Calculated properties

Q: What does PBE0 give for BaCoF4 [#36] (remark: in its own antiferromagnetic order)?
A: The total magnetic moment per atom is 0.0 Bohr magnetons per atom.

Task: estimate the QSGW result for Rb2TeI6 [Fm-3m] (on the r2SCAN+rVV10 structure).
Answer: computed E_g^dir 3.12 eV

Task: estimate the PBE, Reuss's bound, as under hydrostatic pressure result for orthorhombic aluminium tungstate.
Answer: bulk elastic modulus 61 GPa

Q: What does BLYP give for Ca5(BO3)3F [#8]?
A: The a-axis length is 8.246 Å, the lattice constant b is 16.357 Å, the unit-cell edge length c is 3.596 Å and the unit cell parameter beta is 100.77 °.
In experiments on Ca5(BO3)3F (Cm), a = 8.129, b = 16.051, c = 3.539 Å (diffraction structure determination, on the paper's own axes).

Q: What does vdW-DF2 give for δ-aluminum oxide hydroxide [#31]?
A: The computed E_g^dir is 5.33 eV.

Q: What does DFT (r2SCAN) give for chalcopyrite zinc tin diarsenide [#122]?
A: The cohesion energy is 2.88 eV per atom.

Q: What does GLLB-SC give for zinc blende aluminum monophosphide [#216] (based on the r2SCAN crystal structure)?
A: The computed E_g^dir is 4.71 eV.
Experimentally, AlP (F-43m) has a smallest direct gap of 3.62 eV (zincblende, 300 K, excitonic gap, photoluminescence).

Q: What does vdW-DF3-opt2 give for Mg2Cu [Fddd]?
A: The formation energy per atom is -0.1 eV per atom.
Measurements on Mg2Cu (Fddd) find a formation enthalpy of -28.8 kJ/mol, or -0.0995 eV/atom (298 K).

Q: What does DFT-PBEsol give for CeRu4Sb12 [Im-3]?
A: The volume is 23 Å³ per atom.

Q: What does r2SCAN+D4 give for Mo2S3 [P21/m]?
A: The computed energy gap is 0.0 eV.

Task: estimate the B3LYP result for CoTiO3 [R-3].
Answer: electronic dielectric constant 5.29
Experimentally, it has an electronic permittivity of 5.18 (ilmenite, single crystal, in the basal plane, 300 K, far-infrared reflectivity fit).

Task: estimate the MS2 result for Th2Se5 [#60].
Answer: volume 24 Å³ per atom
Measurements on it find a volume of 24.07 Å³/atom (diffraction).

Q: What does r2SCAN0 give for hexagonal titanium diboride?
A: The bulk elastic modulus is 280 GPa.
Experiment gives it a bulk modulus of 240 GPa (hexagonal, from single-crystal elastic constants).

Q: What does BLYP give for Ba2SmInSe5 [Cmc21]?
A: The formation energy per atom is -1.7 eV per atom.

Task: estimate the LAK result for Pb2NbO2(SeO3)2Cl [P21].
Answer: a-axis length 8.705 Å, lattice constant b 5.476 Å, unit-cell edge length c 10.893 Å and unit cell parameter beta 112.20 °

Q: What does vdW-DF3-opt2 give for Cr3Si-type triniobium aluminide?
A: The formation energy per atom is -0.2 eV per atom.
Measurements on it find a formation enthalpy of -77 kJ/mol (powder, 298 K, Knudsen effusion vapour pressure).

Q: What does BLYP give for chalcopyrite AgInSe2 [I-42d]?
A: The volume is 31 Å³ per atom.
Experimentally, it has a volume of 27.27 Å³/atom (diffraction).

Task: estimate the PBE+D3 result for niobium(III) nitride [#225].
Answer: C33 735 GPa, C44 75.6 GPa and C66 75.6 GPa
In the lab, it shows a C44 of 117 GPa (295 K, neutron scattering).

Task: estimate the MS2 result for titanium dodecaberyllide [#139].
Answer: total magnetic moment per atom 0.0 Bohr magnetons per atom

Q: What does optB88-vdW give for NiCr2O4 [Fd-3m]?
A: The C33 is 200 GPa, the C44 is 60.8 GPa and the C66 is 60.8 GPa.
In the lab, it shows a C44 of 83.5 GPa (spinel).

Task: estimate the LAK result for gadolinium calcium oxoborate [#8].
Answer: total magnetic moment per atom 0.4 Bohr magnetons per atom

Task: estimate the hybrid DFT (HSE06) result for C15 LuFe2 [#227].
Answer: total magnetic moment per atom 1.5 Bohr magnetons per atom
Measurements on LuFe2 (Fd-3m) find a saturation moment per atom of 0.99 μB (C15).

Q: What does QSGW with the vertex give for strontium metatantalate [#62] (based on the r2SCAN crystal structure)?
A: The computed E_g^dir is 6.29 eV.
As measured, it has a band gap of 4.4 eV (orthorhombic).

Task: estimate the BEEF-vdW result for Rh2O3 [R-3c].
Answer: a-axis length 5.217 Å and unit-cell edge length c 14.088 Å
In experiments on Rh2O3 (R-3c), a = 5.127 Å (I, corundum, 298 K).

Task: estimate the SCAN result for orthorhombic tritantalum pentanitride.
Answer: volume 13 Å³ per atom
In experiments on it, the volume is 12.73 Å³/atom (diffraction).

Task: estimate the r2SCAN+D4 result for sodium wolframate [#227].
Answer: computed E_g^dir 5.75 eV

Q: What does DFT (r2SCAN) give for galenobismutite (PbBi2S4)?
A: The effective isotropic shear modulus μ is 19.4 GPa, the aggregate Young's modulus is 48.9 GPa, the effective isotropic Poisson ratio is 0.259, the C11 is 42.6 GPa, the C12 is 20.2 GPa and the C13 is 5.2 GPa.

Q: What does B3LYP give for powellite (calcium molybdenum oxide) (remark: the highest polar mode's)?
A: The transverse optical phonon frequency at the Γ point is 799 cm⁻¹.

Task: estimate the B3LYP result for δ-caesium lead iodide.
Answer: a-axis length 11.335 Å, lattice constant b 4.960 Å and unit-cell edge length c 18.365 Å
Experiment gives it a = 8.864, b = 12.484, c = 8.578 Å (295 K, diffraction, on the paper's own axes).

Q: What does DFT-PBE give for chalcopyrite AgGaS2 [I-42d]?
A: The longitudinal sound speed is 4.43 km/s, the transverse sound velocity v_t is 2.16 km/s and the Debye temperature T_D is 255 K.
In the lab, it shows a Debye temperature of 255 K (T -> 0 K).

Task: estimate the RPBE result for B2 cobalt monoaluminide [#221].
Answer: volume 12 Å³ per atom

Task: estimate the DFT-PBE result for B1 potassium fluoride.
Answer: computed energy gap 6.0 eV
As measured, it has a band gap of 10.7 eV (rocksalt).